Calculated properties

PuSi (Pnma); GGA-PBEsol; lattice constant a: 7.812 Å; lattice constant b: 3.810 Å; lattice constant c: 5.622 Å; density: 10.80 g/cm³; mean distance to the nearest neighbour: 2.673 Å; shortest distance between two atoms: 2.403 Å; vs lab value: a = 7.933, b = 3.847, c = 5.727 Å (diffraction, on the paper's own axes), density 10.15 g/cm³ (orthorhombic, B27 (FeB type), calculated from lattice constants, X-ray)
GaAlPSb (P-4m2); r²SCAN; lattice constant a: 4.104 Å; lattice constant c: 11.63 Å
ordered Cd$_{0.5}$Zn$_{0.5}$S$_{0.375}$Se$_{0.625}$ (P3m1), Cu replacing Zn (Cu$_{Zn}$) (site 2 of 4), 1 in 12; r²SCAN; lattice constant a: 4.076 Å; lattice constant c: 27.08 Å; mean distance from the doped site to its 4 nearest neighbours: 2.434 Å; change in volume per atom: -0.410 %
A15 W$_{3}$Si, Al replacing Si (Al$_{Si}$), 1 in 8; r²SCAN; lattice constant a: 4.921 Å; mean distance from the doped site to its 12 nearest neighbours: 2.767 Å; change in volume per atom: 0.428 %
Mg3Pt4Zn (Fmmm); r²SCAN; lattice constant a: 5.866 Å; lattice constant b: 5.869 Å; lattice constant c: 14.00 Å; density: 12.66 g/cm³; mean distance to the nearest neighbour: 2.703 Å; mean distance from Zn to its 12 nearest neighbours: 2.772 Å
Mo2Ru3Ni (P-6m2); GGA-PBEsol; lattice constant a: 2.722 Å; lattice constant c: 12.73 Å; density: 11.26 g/cm³; mean distance to the nearest neighbour: 2.615 Å; shortest distance between two atoms: 2.562 Å
ordered Sn$_{0.125}$Si$_{0.875}$C (Fmm2); r²SCAN; lattice constant a: 6.278 Å; lattice constant b: 12.57 Å; lattice constant c: 8.867 Å
NiPdPt$_{2}$Fe$_{6}$ (P4mm); GGA-PBEsol; lattice constant a: 2.669 Å; lattice constant c: 17.49 Å
ordered InP$_{0.75}$Sb$_{0.25}$ (P1), Sn replacing In (Sn$_{In}$) (site 1 of 8), 1 in 16; r²SCAN; lattice constant a: 4.289 Å; lattice constant b: 7.494 Å; lattice constant c: 14.64 Å; mean distance from the doped site to its 4 nearest neighbours: 2.637 Å; change in volume per atom: 0.726 %
Ag$_{13}$Pd$_{3}$ (Amm2), Au replacing Ag (Au$_{Ag}$) (site 4 of 7), 1 in 26; r²SCAN; lattice constant a: 8.203 Å; lattice constant b: 7.952 Å; lattice constant c: 8.221 Å; mean distance from the doped site to its 12 nearest neighbours: 2.883 Å; change in volume per atom: 0.048 %
In$_{5}$Y$_{4}$La (P4/mmm), Sc replacing Y (Sc$_{Y}$) (site 1 of 2), 1 in 16; r²SCAN; lattice constant a: 3.759 Å; lattice constant c: 19.18 Å; mean distance from the doped site to its 8 nearest neighbours: 3.135 Å; change in volume per atom: -0.820 %
chalcopyrite AlAgTe$_{2}$, Cr replacing Ag (Cr$_{Ag}$), 1 in 8; HSE; lattice constant a: 6.386 Å; lattice constant c: 12.08 Å; mean distance from the doped site to its 4 nearest neighbours: 2.792 Å; change in volume per atom: -0.091 %
Al$_{2}$CaB$_{2}$O$_{7}$ (R32), Ge replacing Al (Ge$_{Al}$), 1 in 8; HSE; lattice constant a: 4.816 Å; lattice constant c: 23.92 Å; mean distance from the doped site to its 4 nearest neighbours: 1.907 Å; change in volume per atom: 1.648 %
PdLaSi (P2$_{1}$3), Y replacing La (Y$_{La}$), 1 in 8; r²SCAN; lattice constant a: 6.446 Å; mean distance from the doped site to its 20 nearest neighbours: 3.612 Å; change in volume per atom: -1.093 %
NbTi$_{2}$, (001)-oriented film, about 13 Å thick; GGA-PBEsol; lattice constant a: 3.393 Å; mean distance to the nearest neighbour: 2.772 Å; height between the outermost atoms: 11.52 Å
Ni$_{4}$Pd$_{3}$PtSi$_{8}$ (Pm); r²SCAN; lattice constant a: 5.382 Å; lattice constant b: 6.781 Å; lattice constant c: 5.851 Å
TaSSe, As substituting for S in a sheet, 1 in 12; r²SCAN; lattice constant a: 3.414 Å; height between the outermost atoms: 3.519 Å; mean distance from the doped site to its 3 nearest neighbours: 2.566 Å; change in area per atom: 0.493 %
SnCd$_{3}$Se$_{4}$ (I-42m); HSE; lattice constant a: 6.308 Å; lattice constant c: 12.55 Å; density: 5.133 g/cm³; mean distance to the nearest neighbour: 2.698 Å; shortest distance between two atoms: 2.667 Å
ScAgZn2 (F-43m); r²SCAN; lattice constant a: 6.425 Å
L12 GaFe$_{3}$, Cu replacing Ga (Cu$_{Ga}$), 1 in 8; GGA-PBEsol; lattice constant a: 3.590 Å; mean distance from the doped site to its 12 nearest neighbours: 2.523 Å; change in volume per atom: -0.730 %
Cu$_{2}$PtCo (I4/mmm); r²SCAN; lattice constant a: 3.647 Å; lattice constant c: 7.592 Å; density: 12.53 g/cm³; mean distance to the nearest neighbour: 2.579 Å; shortest distance between two atoms: 2.579 Å
UPO$_{4}$Cl (Cmcm), S replacing Cl (S$_{Cl}$), 1 in 4; GGA-PBEsol; lattice constant a: 5.150 Å; lattice constant b: 11.75 Å; lattice constant c: 6.958 Å; mean distance from the doped site to its 8 nearest neighbours: 2.988 Å; change in volume per atom: -0.898 %
ordered Ga$_{0.75}$Al$_{0.25}$As$_{0.875}$Sb$_{0.125}$ (Pmm2), Se replacing As (Se$_{As}$) (site 3 of 4), 1 in 14; r²SCAN; lattice constant a: 8.110 Å; lattice constant b: 8.185 Å; lattice constant c: 5.743 Å; mean distance from the doped site to its 4 nearest neighbours: 2.577 Å; change in volume per atom: 1.391 %
Co2Pt3Ni (P4/mmm), Fe substituting for Co (site 1 of 3), 25% Fe; r²SCAN; lattice constant a: 2.691 Å; lattice constant c: 22.14 Å; mean distance from the doped site to its 12 nearest neighbours: 2.679 Å; change in volume per atom: 0.733 %
In$_{3}$AuNi$_{2}$Y$_{3}$ (P-62m); r²SCAN; lattice constant a: 7.602 Å; lattice constant c: 3.793 Å; density: 8.097 g/cm³; mean distance to the nearest neighbour: 2.853 Å; shortest distance between two atoms: 2.776 Å
P$_{2}$S$_{5}$ (C2/c); HSE06+D3; lattice constant a: 12.49 Å; lattice constant b: 6.540 Å; lattice constant c: 9.716 Å
VCu$_{2}$RbS$_{4}$ (Ama2); HSE; lattice constant a: 7.525 Å; lattice constant b: 18.60 Å; lattice constant c: 5.443 Å; vs lab value: a = 7.382, b = 18.187, c = 5.413 Å (293 K, diffraction, on the paper's own axes)
Sc$_{3}$YSb$_{4}$ (Cmmm), Ca replacing Sc (Ca$_{Sc}$) (site 1 of 2), 1 in 12; r²SCAN; lattice constant a: 8.482 Å; lattice constant b: 11.99 Å; lattice constant c: 4.243 Å; mean distance from the doped site to its 6 nearest neighbours: 3.040 Å; change in volume per atom: 1.442 %
Hf$_{3}$N (P6$_{3}$22); r²SCAN; lattice constant a: 5.563 Å; lattice constant c: 5.186 Å
SnFe$_{3}$ (P6$_{3}$/mmc), Zn replacing Sn (Zn$_{Sn}$), 1 in 6; GGA-PBEsol; lattice constant a: 5.307 Å; lattice constant c: 4.230 Å; mean distance from the doped site to its 12 nearest neighbours: 2.622 Å; change in volume per atom: -2.198 %
stannite SnHgCu$_{2}$Se$_{4}$ (I-42m); r²SCAN; lattice constant a: 5.869 Å; lattice constant c: 11.47 Å; vs lab value: a = 5.825 Å (tetragonal)
Zr2Ta2WC5 (Cm), Al substituting for Zr (site 2 of 2), 1 in 6; r²SCAN; lattice constant a: 5.517 Å; lattice constant b: 3.185 Å; lattice constant c: 13.16 Å; mean distance from the doped site to its 6 nearest neighbours: 2.246 Å; change in volume per atom: -1.529 %